DFT results

HSE06 predicts that MgRhAgGa (space group F-43m) (remark: without LO-TO splitting) has a highest Γ-point phonon frequency of 276 cm⁻¹.
PBEsol gives Cd4MgSeTe4 (space group I-4m2) (remark: without LO-TO splitting) a highest Γ-point phonon frequency of 272 cm⁻¹.
PBEsol gives CoB (space group P63/mmc) (remark: without LO-TO splitting) a highest Γ-point phonon frequency of 771 cm⁻¹.
r²SCAN+D3(BJ) predicts that Ti2SnS3Se3 (space group P3m1) (remark: without LO-TO splitting) has a highest Γ-point phonon frequency of 376 cm⁻¹.
PBEsol gives SrSnSe2 (space group Cm) (remark: without LO-TO splitting) a highest Γ-point phonon frequency of 167 cm⁻¹.
PBEsol predicts that SrMgZnGa2 (space group I-4m2) (remark: without LO-TO splitting) has a highest Γ-point phonon frequency of 250 cm⁻¹.
r2SCAN gives RuRhPtAl3 (space group Amm2) (+3% biaxial strain parallel to (001)) (remark: without LO-TO splitting) a highest Γ-point phonon frequency of 351 cm⁻¹.
PET-MAD-S 1.6 (machine-learned potential) gives NbAs (space group I41md) (-2.4% biaxial strain parallel to (100)) (remark: without LO-TO splitting) a highest Γ-point phonon frequency of 283 cm⁻¹. Measurements on unstrained NbAs (body-centred tetragonal, non-centrosymmetric (C4v), I41md) find a highest zone-centre phonon of 275 cm⁻¹ (single crystal, 300 K, Raman spectroscopy).
PBEsol gives Cs2HfSe3 (space group Cmcm) (remark: without LO-TO splitting) a highest Γ-point phonon frequency of 256 cm⁻¹.
r2SCAN predicts that BaInGeH (space group P3m1) (lattice fixed to that of SrInGeH) (remark: doubtful: two programs disagree under PBEsol; without LO-TO splitting) has a highest Γ-point phonon frequency of 1060 cm⁻¹.
r2SCAN gives Ag2YGaSe4 (space group I-4) (remark: without LO-TO splitting) a highest Γ-point phonon frequency of 234 cm⁻¹.
HSE06+D3 gives Se5S3 (space group P1) (remark: without LO-TO splitting) a highest Γ-point phonon frequency of 421 cm⁻¹.
PET-OMat-S (machine-learned potential) gives TaPdS2 (space group P-6m2) (remark: without LO-TO splitting) a highest Γ-point phonon frequency of 433 cm⁻¹.
r²SCAN+D3(BJ) gives Cs2SrOsO6 (space group Fm-3m) (lattice fixed to that of Rb2SrOsO6) (remark: without LO-TO splitting) a highest Γ-point phonon frequency of 858 cm⁻¹.
PET-OMAD-S (machine-learned potential) gives α-CdSO4 (pressurized to 8 GPa) (remark: without LO-TO splitting) a highest Γ-point phonon frequency of 1148 cm⁻¹.
PBEsol gives Mg3NSb (space group Pm-3m) (at 5 GPa) (remark: without LO-TO splitting) a highest Γ-point phonon frequency of 505 cm⁻¹.
HSE06+D3(BJ) gives AsS2 (space group C2/m) (remark: without LO-TO splitting) a highest Γ-point phonon frequency of 509 cm⁻¹.
MACE-MPA-0 (machine-learned potential) predicts that sodalite-type Sr4Al6O12Te (remark: without LO-TO splitting) has a highest Γ-point phonon frequency of 908 cm⁻¹.
PBEsol predicts that Ti4GeC2P (space group P-6m2) (remark: without LO-TO splitting) has a highest Γ-point phonon frequency of 621 cm⁻¹.
PBEsol predicts that SrAg2Se2 (space group P-3m1) (remark: without LO-TO splitting) has a highest Γ-point phonon frequency of 167 cm⁻¹.
SevenNet-l3i5 (machine-learned potential) predicts that RuPt (space group R-3m) (remark: without LO-TO splitting) has a highest Γ-point phonon frequency of 253 cm⁻¹.
rVV10 predicts that Sr2CdI6 (space group P-31m) (at 3 GPa) (remark: without LO-TO splitting) has a highest Γ-point phonon frequency of 160 cm⁻¹.
HSE06 predicts that Pb3Hg2ZnS6 (space group P3m1) (remark: without LO-TO splitting) has a highest Γ-point phonon frequency of 301 cm⁻¹.
PBEsol gives CaO (space group P63mc) (remark: without LO-TO splitting) a highest Γ-point phonon frequency of 518 cm⁻¹. When CaO (Fm-3m) is measured, the highest zone-centre phonon is 295 cm⁻¹ (infrared dielectric response).